Computed values

Calculations on Zn3Mg2O5 (space group #160) (ε_biax = -2.4% in the (0001) plane) with PET-OMat-S (machine-learned potential) yield an average volume per atom of 12.0 Å3/atom.

With GGA-PBEsol, we obtain for Zr3HfO8 (space group Amm2) (+1.5% biaxial strain in the (001) plane) an E_strained − E_unstrained of 8.616 meV per atom and an average in-plane stress (tensile positive) of 8.429 GPa.

Experiment gives Ni0.5Pt0.5 (alloy, Fm-3m) an ordered moment of 0.28 μB (for Ni, magnetic diffuse neutron scattering). With r²SCAN, we obtain for L10 PtNi (ferromagnetic (001) sheets with alternating magnetization) a N(E) within ~0.4 eV of EF of 1.207 states/eV per atom and a largest single-site spin moment (m_max) of 0.866 μB.

With PW91, we obtain for NbTiHf2N4 (space group #47) (+2% equibiaxial strain in (100), other strain components zero) a calculated Eg of 0.00 eV.